First-principles data

Crystal, Space group, Case, Theory, Remark, Theoretical band gap [eV], lab value
BaCa3Te4, Cmmm, -, r2SCAN meta-GGA, -, 1.90, -
AgGaGeSe4, I-4, -, HSE06 hybrid DFT, -, 2.24, AgGaGeSe4 (tetragonal): band gap 2.27 eV
In2Lu2S5Se, Cm, -, HSE06+D3, -, 1.63, -
Fe3Ir2Pt4Ni3, P2/m, -, PBEsol+DMFT, -, 0.00, -
Br6TlV, F-43m, -, HSE06 hybrid DFT, -, 1.25, -
NbNiSi3, Cmmm, uniaxial strain ε = -1.6% along [001], r2SCAN+rVV10, -, 0.00, -
C2Mo2N4Nb3W, Cm, -, HSE12s, -, 0.00, -
GaMn2O6V, R3, -, DFT (PBEsol), -, 0.00, -
Hg3AsCl3, Pm, -, HSE06 hybrid DFT, -, 1.18, -
As2Ba3In2P2, Cm, "biaxial ε_∥ = +0.75%, (001) plane", HSE06 hybrid DFT, -, 0.79, -
HfNiRuSi2, Cccm, -, DFT (PBEsol), -, 0.00, -
ZrTi2Se6, C2/m, -, DFT-LDA, -, 0.00, -
MnFeAu4Ga2, P4/mmm, on the lattice of MnFePt4Ga2, HISS, -, 0.00, -
chromium(II) diphosphate, C2/m, -, r2SCAN meta-GGA, doubtful, 1.32, -
monoclinic arsenic telluride, -, "(100) biaxial strain, ε_∥ = -2.4%, ε_⊥ = 0", DFT-LDA, -, 0.29, unstrained As2Te3 (C2/m): band gap 1.0 eV (298 K)
SrCaTe4, P4/nbm, +0.8% uniaxial strain along [110], HSE06 hybrid DFT, -, 0.76, -
Lu2O5Se, Aem2, with the lattice vectors of Bi2SeO5, HSE06+D3(BJ), -, 5.49, -
SSe2TeZn4, Pmm2, under 2 GPa pressure, r2SCAN meta-GGA, -, 1.60, -
MgS6Zn5, P3m1, -, PBE0@PBE, -, 4.22, -
Cd3MgSSe3, P3m1, -, HSE06 hybrid DFT, -, 2.00, -
As2C2F12N2Te4, P2_1/c, under 2 GPa pressure, HSE06+D3, -, 2.12, -
CsPbBr3, I4/mcm, -, HSE06 hybrid DFT, -, 2.54, -
La2MgZn3, P4/mmm, [110]–[001] shear strain: +1.5%, HSE06 hybrid DFT, -, 0.00, -
As5B6Sb, Cm, "biaxial ε_∥ = +2%, (001) plane", HSE06 hybrid DFT, -, 1.29, -
xenon, P6_3/mmc, under 1.5 GPa pressure, HSE06+D3, -, 7.50, Xe (Fm-3m) at ambient pressure: band gap 9.33 eV (limit of the j=3/2 exciton series)
C2GaW3, P6_3/mmc, "biaxial ε_∥ = -2.4%, (0001) plane", HSE06 hybrid DFT, -, 0.00, -
Cd3GeTe4, Pm-3m, -, HSE06 hybrid DFT, -, 0.00, -
Cl6Mg2Pb, P-31m, -, HSE12s, -, 5.25, -
InLiSe3Zn, Cm, -, PBEsol0, -, 2.86, -
Al5NbTi6, P2/m, under 12 GPa pressure, WC, -, 0.00, -
HfPtSe6Sn, P3m1, with the lattice vectors of TiSnPtSe6, HSE03, -, 0.38, -
Cs2La2Se3Te, P3m1, "biaxial ε_∥ = +3%, (11-20) plane", PBE0, -, 2.91, -